Simulation summary

We ran DFT (LDA) on the (010) surface of Ti6C5N [C2/m] (4.5 Å film) and found that its E_vac − EF is 4.34 eV.
When Sn₂GeSi₅ [Amm2, #38] is calculated with DFT-PBEsol, the mean atomic volume is 23.6 Å³/atom.
We ran DFT-PBE on the point defect Sr_K in rhombohedral KNbO₃ (14.3% Sr doping) and found that its cell length a is 5.699 Å, its lattice parameter c is 6.983 Å, its ⟨d⟩ from the doped site to its 12 NNs is 2.803 Å and its per-atom volume change ΔV/V0 is -2.314 %.
We ran DFT-r2SCAN on Y3TiCd5Si6 [P31m] (remark: doubtful: it includes the strain energy of another functional's geometry) and found that its formation energy referenced to the P-3m1 phases of YTi₂Si₂ and YCd₂Si₂ is -26.63 meV atom⁻¹.
We ran MACE-MPA-0+D3(BJ) (machine-learned potential) on the point defect Cd_Al in α-RbAlF₄ [P4/mbm, #127] (1 in every 4 substituted) and found that its energy of substitution is 8.13 eV.
When the (001) surface of rock-salt TiN [Fm-3m] (12.7 Å film) is calculated with DFT-PBE, the density of states within about 0.2 eV of the Fermi energy is 0.374 states/eV per atom.
We ran PBE0@PBE on KMgSb(10-10) surface [P6₃mc, #186] (8.3 Å thin film) and found that its valence band maximum below the vacuum level is 3.32 eV.
When the point defect Sb_Pt in SnPtS₄ [P-3m1, #164] (1 in every 4 substituted) is calculated with DFT-HSE06, the calculated max. energy gap near EF is 0.987 eV, the calculated E_LUMO − E_HOMO is 0.000 eV and the largest atomic spin magnetic moment is 0.110 μB.
When TaMo(010) surface [Cmmm, #65] (14.0 Å thin film) is calculated with DFT (LDA) (remark: doubtful: it includes the strain energy of another functional's geometry), the surface formation energy is 2.91 J m⁻².
We ran revPBE on Hf₄AuCu(100) surface [C2/m, #12] (5.7 Å thin film) and found that its E_vac − EF is 3.07 eV.
When rutile-type SiO₂(100) surface (6.4 Å thin film) is calculated with DFT-r2SCAN, the electron affinity χ is 3.55 eV. Measurements on SiO2 (amorphous) find an electron affinity of 0.9 eV (298 K).
We ran DFT-PBE on the (11-20) surface of MgZnO2 [R-3m] (9.1 Å film) and found that its calculated minimum vertical band gap is 1.066 eV. In the lab, MgZnO2 (alloy, P63mc) shows a band gap of 4.5 eV (film).
We ran DFT-HSE06 on alpha-CdSO₄(100) surface [Pmn2₁, #31] (9.9 Å thin film) and found that its electron affinity χ is 4.29 eV.
We ran DFT-PBEsol on Co₂Ni₂Cu [R-3m, #166] and found that its density of states within about 0.2 eV of the Fermi energy is 1.090 states/eV per atom, its degree of spin polarisation around EF is -69.65 % and its largest atomic spin magnetic moment is 1.621 μB.
We ran MACE-MPA-0 (machine-learned potential) on FeCoB(010) surface [Pbcm, #57] (7.5 Å thin film) and found that its surface formation energy is 3.24 J m⁻².
We ran PET-OMat-S (machine-learned potential) on the (001) surface of Nb5Te4 [I4/m] (5.4 Å film) and found that its surface formation energy is 0.96 J m⁻².